DFT results

Crystal & Space group & Method & Remark & Average volume per atom [Å³/atom] & lab value \\
\hline
PdGaF$_{6}$ & P$\bar{1}$ & PET-MAD-S 1.6 (machine-learned potential) & - & 12.1 & - \\
NbZn$_{3}$ & P$\bar{6}$m2 & HSE06 & - & 15.9 & NbZn3 (Pm-3m): volume 15.22 Å³/atom (diffraction) \\
Be$_{3}$CuS$_{4}$ & P$\bar{4}$3m & GAM & - & 15.8 & - \\
La$_{3}$Pd$_{2}$CuAl$_{3}$ & P$\bar{6}$2m & MACE-MPA-0 (machine-learned potential) & - & 22.3 & - \\
NaBaBO3 & C2/m & WC & - & 13.4 & volume 13.52 Å³/atom (296 K, diffraction) \\
NbIr & Pmma & PBEsol & - & 15.6 & NbIr (P4/mmm): volume 15.68 Å³/atom (diffraction) \\
RbCrCl$_{3}$ & C2/c & MACE-MPA-0 (machine-learned potential) & not the ground state & 28.9 & - \\
BaVRuO$_{6}$ & P312 & CHGNet 0.3.0 (machine-learned potential) & not the ground state & 14.9 & - \\